DFT results

HSE06 run on AuSiP (No. 160) finished: calculated direct gap E_g^dir = 1.59 eV, calculated energy gap including spin-orbit interaction = 1.27 eV
HSE06 run on γ-Si3N4 (Fd-3m) finished: calculated direct gap E_g^dir = 4.82 eV, mass density = 4.06 g/cm^3, decomposition energy (negative if stable) = 138 meV atom⁻¹ [experimental value: band gap = 4.8 eV (cubic spinel, powder, soft X-ray absorption and emission spectroscopy), density = 4 g/cm³ (γ)]
HSE06 run on Ag₂ZnSnTeSe₃ (No. 8) finished: calculated direct gap E_g^dir = 0.48 eV, calculated energy gap including spin-orbit interaction = 0.41 eV
HSE06 run on CoSbSe (No. 198) finished: calculated direct gap E_g^dir = 1.33 eV, calculated energy gap including spin-orbit interaction = 1.15 eV
HSE06 run on Zr3WN6 (Ia-3) finished: calculated direct gap E_g^dir = 1.86 eV
r2SCAN+U run on Cs2NaCrF6 (R-3m) finished: calculated direct gap E_g^dir = 4.11 eV
HSE06 run on Cu₂CdGeTe₃S (No. 8) finished: calculated direct gap E_g^dir = 0.78 eV, calculated energy gap including spin-orbit interaction = 0.62 eV
r2SCANh run on Zn₃MoN₄ (No. 31) finished: calculated direct gap E_g^dir = 3.49 eV, calculated energy gap including spin-orbit interaction = 3.21 eV, mass density = 5.99 g/cm^3, decomposition energy (negative if stable) = -127 meV atom⁻¹
HSE06 run on InGa3Se4 (P3m1) finished: calculated direct gap E_g^dir = 1.56 eV
HSE06 run on NaCaYCdF₈ (No. 119) finished: calculated direct gap E_g^dir = 7.55 eV
r2SCAN+rVV10 run on Cu₂MgSiSe₄ (No. 121) finished: calculated direct gap E_g^dir = 1.26 eV
HSE06 run on Li₃YN₂ (No. 206) finished: calculated direct gap E_g^dir = 3.32 eV, calculated energy gap including spin-orbit interaction = 3.01 eV
HSE06 run on Hg2CdTe2Se (Cmc21) finished: calculated direct gap E_g^dir = 0.42 eV, calculated energy gap including spin-orbit interaction = 0.19 eV
r2SCAN run on NaCuO (No. 139) finished: calculated direct gap E_g^dir = 1.73 eV
HSE06 run on Ba₃La₂(CO₃)₅F₂ (No. 12) finished: calculated direct gap E_g^dir = 6.46 eV, calculated energy gap including spin-orbit interaction = 6.39 eV
HSE06 run on ordered ZnSnAs₀.₅P₁.₅ (No. 5) finished: calculated direct gap E_g^dir = 1.46 eV, calculated energy gap including spin-orbit interaction = 1.41 eV